First-principles data

Ba<sub>2</sub>YCu<sub>3</sub>O<sub>8</sub> [No. 123] was studied in r2SCAN, where its mean density of states in a window of roughly ±0.4 eV centred on E<sub>F</sub> equals 0.443 states/eV per atom.
Within PBEsol+D3(BJ)+SOC, the (110) surface of zinc-blende GaAs [F-43m] (16.3 Å film) is found to have an EA of 4.22 eV. As measured, the (110) surface of GaAs (F-43m) has an electron affinity of 4.07 eV (single crystal, (110) face, photoelectric threshold minus gap).
Within HSE03, the (010) facet of Na<sub>2</sub>SO<sub>4</sub>-V (thickness t = 7.3 Å) is found to have a calculated VBM–CBM gap of 5.61 eV.
orthorhombic tridymite (SiO<sub>2</sub>) [No. 20] was studied in PBE, where its calculated min. direct gap equals 5.544 eV. When SiO2 (P42/mnm) is measured, the optical gap is 8.75 eV (single crystal, 290 K, optical absorption threshold).
Within r2SCAN, Y<sub>3</sub>Lu<sub>2</sub>AlO<sub>9</sub> [No. 157] is found to have a hole effective mass (harmonic mean over directions) of 1.158 m0.
A 2D form of ordered Sn<sub>0.5</sub>Ge<sub>0.5</sub>Se [No. 26] (1-layer) was studied in LDA, where its calculated VBM–CBM gap equals 1.02 eV.
Within PBEsol, the (010) facet of VW<sub>3</sub> [No. 65] (thickness t = 4.4 Å) is found to have a calculated VBM–CBM gap of 0.00 eV.
A 2D form of AgP<sub>2</sub>SbSe<sub>6</sub> [No. 5] (1-layer) was studied in PBE+D3(BJ), where its energy of cleavage equals 0.32 J/m^2.
Ni<sub>4</sub>Co<sub>3</sub>Pt [No. 123] was studied in PBEsol, where its mean density of states in a window of roughly ±0.4 eV centred on E<sub>F</sub> equals 1.252 states/eV per atom, its degree of spin polarisation around E<sub>F</sub> equals -62.53 % and its largest local magnetic moment (spin contribution) equals 1.726 μB.
The (100) facet of ScNi<sub>2</sub>Si<sub>2</sub> [No. 139] (thickness t = 7.6 Å) was studied in PBEsol, where its calculated VBM–CBM gap equals 0.00 eV.
The (11-20) surface of Li4PCl [R-3m] (4.2 Å film) was studied in PBEsol, where its calculated min. direct gap equals 1.651 eV.
In4GaBi5 [I-4m2] was studied in r2SCAN (remark: doubtful), where its mean density of states in a window of roughly ±0.2 eV centred on E<sub>F</sub> equals 0.081 states/eV per atom.
Within r2SCAN+rVV10, a 2D form of SnPtS<sub>4</sub> [No. 10] (layer count 2) is found to have an ionisation energy of 6.38 eV.
Within PBE, CaHfS<sub>3</sub> [No. 155] is found to have an elastic constant C<sub>44</sub> of 33.05 GPa and a highest Γ-point phonon frequency of the simulation cell of 347.9 1/cm.
Within PBEsol, AgCrS<sub>2</sub> [No. 160] is found to have a total magnetic moment per atom of 0.75 μB/atom.
The (110) facet of TaVRu<sub>2</sub> [No. 123] (thickness t = 4.1 Å) was studied in r2SCAN, where its calculated VBM–CBM gap equals 0.00 eV.
Within rev-vdW-DF2, the (010) facet of InGa<sub>2</sub>N<sub>3</sub> [No. 44] (thickness t = 15.0 Å) (remark: doubtful: it includes the strain energy of another functional's geometry) is found to have an E<sub>surf</sub> of 1.85 J/m^2.
Within HSE06, alpha-Si<sub>3</sub>N<sub>4</sub> [No. 159] is found to have a calculated largest E<sub>g</sub> near the Fermi energy of 6.181 eV and a calculated E<sub>gap</sub> (HOMO-LUMO) of 6.181 eV. As measured, it has an optical gap of 5.6 eV (powder, diffuse reflectance edge).
A V<sub>Ge</sub> (q = 0) center (site 4 of 4) in SnSi<sub>4</sub>CGe<sub>4</sub> [No. 8] (periodic cell with 30 atoms) was studied in r2SCAN+rVV10, where its mean density of states in a window of roughly ±0.4 eV centred on E<sub>F</sub> equals 0.244 states/eV per atom.
Within EAM (force field), the (0001) facet of ordered W<sub>0.25</sub>Mo<sub>0.75</sub> [No. 166] (thickness t = 3.7 Å) is found to have an E<sub>surf</sub> of 2.86 J/m^2.
A film, in (11-20) orientation, of WTiC<sub>2</sub> (approximately 8 Å thick, {110} in cubic notation, with hafnium replacing the outermost titanium) was studied in RPBE, where its mean density of states in a window of roughly ±0.2 eV centred on E<sub>F</sub> equals 0.474 states/eV per atom.
Within LDA, NaTl-type LiZn [No. 227] (remark: doubtful: it includes the strain energy of another functional's geometry) is found to have an enthalpy of formation of -0.21 eV per atom.
Within PBEsol, the (110) facet of MgO (thickness t = 6.0 Å) (remark: doubtful: it includes the strain energy of another functional's geometry) is found to have an E<sub>surf</sub> of 2.31 J/m^2. In experiments on MgO (Fm-3m), the surface energy is 1.2 J/m² (single crystal, solid-vapour).
The (001) facet of ZrGeO<sub>4</sub> [No. 88] (thickness t = 13.2 Å) was studied in PBE (remark: doubtful: it includes the strain energy of another functional's geometry), where its E<sub>surf</sub> equals 0.78 J/m^2.